Simulation summary

According to phonons alone in r2SCAN, at 300 K, Y2AlSi2 (Immm) has an electronic mean free path ℓ at room temperature calculated with r²SCAN of 7.7 nm.
According to a learned potential, at 300 K with vibrations, on a structure that the potential relaxed and DFT didn't, Sc2W3Si4 (P21/c) has a finite-temperature volume V at room temperature (MLIP, vibrations included) of 15.49 Å3/atom.
At the r2SCAN level, B4 Ca2 Co3 Ni1 (No. 21) shows a formation energy from the elements of -0.34 eV per atom.
According to optB86b-vdW, Bi2 Cl1 F1 (No. 12) has a density ρ of 7.59 g/cc and an energy relative to competing phases of 72 meV per atom.
According to r2SCAN, LuNiGa2 (Cmcm) has an average interband ε2 from 800 to 2500 nm of 25.8, an average C_abs/V of a small sphere in water (λ = 700–1350 nm) of 5.2 μm² per μm³ and an average C_abs/V of a small sphere in water (λ = 400–700 nm) of 15.7 μm² per μm³.
At the r2SCAN level, Al1 Ba4 Si3 (No. 12) shows a formation energy from the elements of -0.47 eV per atom.
At the derived from a calculation of effective masses (r2SCAN on HSE06+D3's structure, without spin-orbit coupling) level, Br1 Ga1 Se1 (No. 31) shows an average in-plane electron effective mass (r2SCAN) of 0.27 m0.
At the Boltzmann equation in PET-MAD, on a structure that the potential relaxed and DFT didn't level, Rb1 Sb2 Zn1 (No. 14) (temperature: 300) shows a κC/(κP + κC) at room temperature (phonon BTE, ML potential) of 22 %, a 4ph share of the total scattering rate of heat-carrying phonons at room temperature (phonon BTE with an ML potential) of 14 % and a thermal-conductivity-weighted median phonon mean free path at room temperature from the BTE with a machine-learning interatomic potential of 13.2 nm.
According to r2SCAN, Lu4S5 (I4/m) has a total magnetic moment per atom of 0.00 μB/atom.
At the r2SCAN+rVV10 level, Al1 Bi2 Na3 (No. 72) shows a formation energy from the elements of -0.37 eV per atom.
At the r2SCAN level, tolovkite (IrSbS) (No. 198) shows a volume per atom of 18.7 Å3/atom. Experiment gives IrSbS (Pca21) a volume of 18.23 Å³/atom (diffraction).
At the r2SCAN+U, at 0 K, by one route level, F6 Fe1 Li2 Na1 (No. 146) shows a spontaneous polarisation of 33.1 μC cm⁻².